Calculated properties

Within rev-vdW-DF2+U, nitrogen substituting for oxygen (site 1 of 3) in vanadium pentoxide (V2O5) (#43) (dopant: N, 10%) (remark: doubtful) is found to have a theoretical widest gap in the density of states around E_F of 1.733 eV. When undoped V2O5 (orthorhombic Pmmn) is measured, the optical gap is 2.11 eV (powder, 300 K, UV-vis diffuse reflectance). Within DFT-PBEsol, copper substituting for magnesium in Mg2N2Sr (#99) (dopant: Cu, 25%) is found to have a theoretical widest gap in the density of states around E_F of 0.294 eV and a theoretical occupied-unoccupied gap of 0.000 eV. Within DFT-r2SCAN, gallium substituting for indium (site 3 of 3) in Al4In3N8Sc (#156) (substitution level 1/9) is found to have a theoretical widest gap in the density of states around E_F of 1.472 eV and a theoretical occupied-unoccupied gap of 1.472 eV. A neutral V vacancy in FeVO4 (Imma) (24-atom cell) was studied in CAM-B3LYP (remark: doubtful), where its theoretical widest gap in the density of states around E_F equals 4.527 eV, its theoretical occupied-unoccupied gap equals 4.527 eV, its cell spin magnetic moment equals 1 Bohr magnetons and its largest local magnetic moment (spin contribution) equals 3.417 Bohr magnetons. In experiments on undoped FeVO4 (P-1), the optical gap is 2.1 eV. Within DFT-HSE06, a neutral aluminum monovacancy (site 1 of 3) in Al3As4In (#115) (cell size N_atoms = 32) is found to have a theoretical widest gap in the density of states around E_F of 0.325 eV and a theoretical occupied-unoccupied gap of 0.000 eV. Within r2SCAN+rVV10, bismuth substituting for silicon in Sb4SiTe7 (#164) (substitution level 1/4) is found to have a theoretical widest gap in the density of states around E_F of 0.203 eV and a theoretical occupied-unoccupied gap of 0.000 eV. Aluminum substituting for cadmium in Br5CdCs3 (#140) (substitution level 1/4) was studied in DFT-HSE06, where its theoretical widest gap in the density of states around E_F equals 3.341 eV, its theoretical occupied-unoccupied gap equals 0.745 eV, its cell spin magnetic moment equals 1 Bohr magnetons and its largest local magnetic moment (spin contribution) equals 0.368 Bohr magnetons. Within DFT-HSE06, a neutral yttrium-on-potassium antisite defect (site 1 of 2) in K2S4SbY (#10) (cell size N_atoms = 32) (remark: doubtful) is found to have a theoretical widest gap in the density of states around E_F of 1.274 eV, a cell spin magnetic moment of 0.500 Bohr magnetons and a largest local magnetic moment (spin contribution) of 0.223 Bohr magnetons. Within DFT-HSE06, sodium substituting for lead (site 2 of 7) in Pb7Se3SnTe5 (#1) (substitution level 1/14) is found to have a theoretical widest gap in the density of states around E_F of 0.612 eV and a theoretical occupied-unoccupied gap of 0.000 eV. Within DFT-r2SCAN, a neutral barium monovacancy (8-fold site) in Ba6Ni5O15 (#155) (cell size N_atoms = 26) is found to have a theoretical widest gap in the density of states around E_F of 0.675 eV and a theoretical occupied-unoccupied gap of 0.675 eV. aluminum niobate (AlNbO4) (#18) was studied in evGW@r2SCAN, where its theoretical widest gap in the density of states around E_F equals 4.574 eV and its theoretical occupied-unoccupied gap equals 4.574 eV. A neutral magnesium monovacancy (site 2 of 2) in MgO3Zn2 (#38) (cell size N_atoms = 24) was studied in DFT (LDA) (remark: doubtful: the moment doesn't fit the electron count, so bands are partly filled on this k-mesh), where its theoretical widest gap in the density of states around E_F equals 1.533 eV and its theoretical occupied-unoccupied gap equals 0.000 eV. Experiment gives MgO3Zn2 (alloy, P63mc) a band gap of 3.99 eV (film, optical transmission). Iron substituting for scandium in 2H-CuO2Sc (#194) (substitution level 1/8) was studied in WC (remark: doubtful), where its theoretical widest gap in the density of states around E_F equals 0.936 eV. In the lab, undoped CuO2Sc (phase not stated) shows an optical gap of 3.3 eV. Within HSE12, Lu2C3N6 (R32) is found to have a theoretical widest gap in the density of states around E_F of 5.368 eV and a theoretical occupied-unoccupied gap of 5.368 eV. Within DFT-HSE06, germanium substituting for tin in Al2O6SnZn (#146) (substitution level 1/4) is found to have a theoretical widest gap in the density of states around E_F of 4.857 eV and a theoretical occupied-unoccupied gap of 4.857 eV. Within DD-RSH-CAM, bismuth oxyselenide (Bi2O2Se) (#139) is found to have a theoretical widest gap in the density of states around E_F of 1.039 eV and a theoretical occupied-unoccupied gap of 1.039 eV.